Simulation summary

A 2D slab of ZrP2O6F2 in P-3m1 (2L) was studied in r2SCAN+D3(BJ), where its IP equals 8.31 eV.
A 2D slab of CaSr2I6 in C2/m (2L) was studied in revTPSS, where its IP equals 6.86 eV.
Within HSE, Zn_As (site 2 of 2) in a sheet of As2S2Se (substituted fraction x = 1/8) is found to have an IP of 6.20 eV.
The (100) surface of In3P2As in Pmn21 (10.5 Å film) was studied in TASK, where its IP equals 5.30 eV.
A sheet of InGaS2 in Cm (3 layers) was studied in HSE03 (remark: doubtful), where its IP equals 5.73 eV.
Within HSE03, a (010) slab of monoclinic double perovskite NbScSr2O6 (film thickness 8.5 Å) is found to have an IP of 6.65 eV.
A (11-20) slab of FeOsBaO6 in P312 (film thickness 10.2 Å) was studied in HSE (remark: doubtful: this k-mesh is coarse for a metal), where its IP equals 6.12 eV.
Experiment gives the (101) surface of TiO2 (I41/amd) an ionisation energy of 8.07 eV ((101) face, photoelectron spectroscopy). Within r2SCAN+D3(BJ)-ATM, a (101) slab of anatase (TiO2) (film thickness 10.5 Å) is found to have an IP of 7.82 eV.
Within HISS, the (010) surface of TlCdBr3 in Pnma (4.1 Å film) is found to have an IP of 7.61 eV.
A (001) slab of Cd2SiO4 in Fddd (film thickness 5.9 Å) was studied in MS-B86bl, where its IP equals 6.55 eV.
A (010) slab of HgAgRbSe2 in C2/m (film thickness 8.8 Å) was studied in r2SCAN+D4, where its IP equals 4.42 eV.
Within GGA-PBEsol, a (001) slab of VTlK2Se4 in I-42m (film thickness 19.1 Å) is found to have an IP of 5.39 eV.
A (001) slab of α-GaBr2 in Pnna (film thickness 15.0 Å) was studied in HSEsol, where its IP equals 7.31 eV.
A (010) slab of BiSc3S6 in P2_1/m (film thickness 3.8 Å) was studied in TM, where its IP equals 6.31 eV.
Within HSEsol, a (010) slab of GaIn3PAs3 in Cm (film thickness 8.4 Å) is found to have an IP of 5.46 eV.
Within MS2, a (101) slab of InTe in I4/mcm (film thickness 5.4 Å) is found to have an IP of 4.72 eV.